Simulation summary

Within DFT-r2SCAN, monoclinic LiSiBO4 [Pc] is found to have an ε_elec from r2SCAN of 2.60.

Within r2SCAN+rVV10, hexagonal NiLaSb [P6_3/mmc] is found to have a density of 7.52 g/cm3, a ΔE vs. competing phases of 45 meV atom⁻¹, a crystal binding energy relative to isolated atoms of 4.95 eV/atom and a DOS at the Fermi level of 0.33 per eV per atom.

Within PBEsol, Si: the Si(001) surface with 1 C and 2 H added, and 2 Si removed, structure 9b166e is found to have an energy relative to the starting structure of -0.63 eV.

Within DFT-r2SCAN, orthorhombic lithium molybdate (Li2MoO4) [Pnma] is found to have an E_f of -2.29 eV/atom. In experiments on Li2MoO4 (R-3), the formation enthalpy is -1520 kJ/mol (298.15 K, National Bureau of Standards evaluation of thermochemical measurements).

A (100) slab of cubic nickel diselenide (NiSe2) [Fd-3m] (without spin polarization) was studied in r2SCAN+rVV10, where its γ_surf equals 0.62 J/m².

Within DFT-HSE06, rhombohedral Ra2TeSe [R-3m] is found to have a theoretical bandgap of 2.64 eV.

orthorhombic CoZrP [Pnma] was studied in DFT-r2SCAN, where its density equals 7.27 g/cm3, its ΔE vs. competing phases equals -74 meV atom⁻¹, its crystal binding energy relative to isolated atoms equals 5.74 eV/atom and its DOS at the Fermi level equals 0.14 per eV per atom.

Within DFT-r2SCAN, cubic Laves phase W2Hf (111) is found to have a work function φ of 3.08 eV.